Calculated properties

Q: What does r2SCAN give for orthorhombic HgPb3S3Se [Pmmm, orthorhombic]?
A: The density is 7.952 g/cm³, the mean distance to the nearest neighbour is 2.889 Å, the lattice constant a is 4.163 Å, the lattice constant b is 5.984 Å, the lattice constant c is 8.361 Å and the mean distance from the Hg site to its 6 nearest neighbours is 2.890 Å.

Task: estimate the r2SCAN+D3(BJ) result for monoclinic C4H10F4GeS2 [P21/c, monoclinic] (P = 6 GPa) (remark: doubtful).
Answer: hole mass (harmonic mean over directions) 7.290 m_e

Task: estimate the optB88-vdW result for cubic AuSnSb [F-43m, cubic].
Answer: Poisson's ratio (Hill average) 0.440, longitudinal speed of sound in a polycrystal 2.876 km/s, transverse speed of sound in a polycrystal 0.944 km/s and elastic Debye temperature 105.9 K

Task: estimate the GW (G0W0@HSE06) result for Sn2SeTe [Pmn21] (+2.4% uniaxial strain along [100], other dimensions held).
Answer: calculated band gap 1.07 eV

Task: estimate the MS-B86bl result for Nb4ZnC2As [P-6m2] (remark: doubtful: it includes the strain energy of another functional's geometry).
Answer: formation energy -0.55 eV/atom

Q: What does revPBE0 give for orthorhombic In5Ga3As8 [Pmm2, orthorhombic] (54% unlike-species pairs, Pmm2 ordering)?
A: The calculated smallest direct gap is 1.148 eV.

Task: estimate the PBEsol+DMFT result for orthorhombic CaFeOS [Cmc21, orthorhombic].
Answer: largest lasting moment of a d shell in the paramagnet 3.755 μB and largest instantaneous moment of a d shell 3.790 μB

Q: What does HSE06 give for monoclinic W3Ta2NbAl2 [Pm, monoclinic]?
A: The volume is 16.2 Å³/atom.

Task: estimate the PBEsol+DMFT result for rhombohedral RuYF6 [R-3m, rhombohedral].
Answer: largest lasting moment of a d shell in the paramagnet 0.965 μB and largest instantaneous moment of a d shell 1.242 μB

Task: estimate the r2SCAN result for rhombohedral CuInSn2O6 [R3, rhombohedral] (ε_[11-20] = -2%, uniaxial).
Answer: mean transverse strain 0.753 %

Task: estimate the r2SCAN result for orthorhombic Al2Se3 [Pna21, orthorhombic] (ε_[100] = +0.8%, uniaxial).
Answer: longest distance from Se to its first shell of neighbours 3.244 Å and mean transverse strain -0.175 %

Q: What does MACE-MPA-0 (machine-learned potential) give for AuCuBi2O2Se2 [P-4m2]?
A: The lowest optical phonon at the zone centre (negative if imaginary) is -44.09 cm⁻¹.

Q: What does PET-OMat-S (machine-learned potential) give for MnRh5Ga6 [Immm] (remark: without LO-TO splitting)?
A: The highest zone-center phonon is 242 cm-1.

Q: What does SevenNet-l3i5 (machine-learned potential) give for LaTeF [P4/nmm] (remark: without LO-TO splitting)?
A: The highest zone-center phonon is 243 cm-1.

Task: estimate the PBEsol result for rhombohedral MgZr2Pt4Zn [R-3m, rhombohedral] (50% unlike-species pairs, R-3m ordering).
Answer: volume 16.8 Å³/atom

Q: What does PBEsol give for hexagonal CaPt3Si2 [P6/mmm, hexagonal]?
A: The Poisson's ratio (Hill average) is 0.333, the longitudinal speed of sound in a polycrystal is 4.717 km/s, the transverse speed of sound in a polycrystal is 2.361 km/s and the elastic Debye temperature is 308.3 K.

Task: estimate the BEEF-vdW result for monoclinic RuNiCo4 [C2/m, monoclinic] (constrained to the RuIrCo4 lattice).
Answer: calculated band gap 0.00 eV

Task: estimate the r2SCAN result for trigonal Rh5Co [P-3m1, trigonal].
Answer: magnetic moment 0.45 μB/atom

Task: estimate the PBEsol result for orthorhombic Ti3NbW2Ag2 [Pmm2, orthorhombic] (P = 3 GPa).
Answer: density of states within about 0.2 eV of the Fermi level 0.944 states/eV per atom

Q: What does r2SCAN give for rhombohedral IrCoNi2Si8 [R-3m, rhombohedral] (P = 6 GPa)?
A: The lattice constant a is 3.790 Å, the lattice constant c is 37.53 Å, the density is 6.328 g/cm³, the mean distance to the nearest neighbour is 2.290 Å and the mean distance from the Ir site to its 8 nearest neighbours is 2.403 Å.

Q: What does OFR2 give for Hf2Nb2CN [P3m1] (on the lattice of Ti2Nb2CN)?
A: The density of states within about 0.2 eV of the Fermi level is 0.532 states/eV per atom.

Task: estimate the HSE06 result for rhombohedral MgZn3C4N8 [R-3m, rhombohedral].
Answer: calculated band gap 3.40 eV

Task: estimate the LDA result for Mg2Cd5S5Se2 [R3m] (remark: doubtful: it includes the strain energy of another functional's geometry).
Answer: formation energy -0.80 eV/atom

Q: What does r2SCAN+D3(BJ) give for triclinic C12H16Cl4N2O6Pt [P-1, triclinic] (P = 2 GPa)?
A: The volume is 9.9 Å³/atom.
In experiments on C12H16Cl4N2O6Pt (P-1) at ambient pressure, the volume is 11.36 Å³/atom (173 K, diffraction).

Q: What does MGGAC give for monoclinic CsLiTeBr4Cl2 [C2, monoclinic] (remark: doubtful)?
A: The hole mass (harmonic mean over directions) is 4.893 m_e.

Task: estimate the r2SCAN result for ZnZr4In5 [P4/mmm].
Answer: formation energy -0.30 eV/atom

Task: estimate the r2SCAN result for orthorhombic Nb5Cr [Cmmm, orthorhombic] (ε_biax = +2% in the (001) plane).
Answer: volume 17.2 Å³/atom

Q: What does PBEsol0 give for monoclinic Be2ZnCd2SSe4 [Cc, monoclinic] (58% unlike-species pairs, P1 ordering) (remark: doubtful: it includes the strain energy of another functional's geometry)?
A: The energy relative to the Cm order with 42% unlike pairs is -1.020 meV/atom.

Q: What does PBEsol+D3(BJ) give for monoclinic Cd3Zn3SeTe5 [P2/m, monoclinic] (P = 1.5 GPa)?
A: The density of states within about 0.4 eV of the Fermi level is 0.368 states/eV per atom.

Q: What does SCAN give for hexagonal WSiC2 [P63mc, hexagonal]?
A: The volume is 11.5 Å³/atom.

Q: What does PBEsol give for hexagonal Cu3Sb [P63/mmc, hexagonal]?
A: The density of states within about 0.2 eV of the Fermi level is 0.251 states/eV per atom.

Q: What does MACE-MPA-0 (machine-learned potential) give for tetragonal Ag3Cd2F7 [I4/mmm, tetragonal] (P = 16 GPa)?
A: The volume is 13.6 Å³/atom.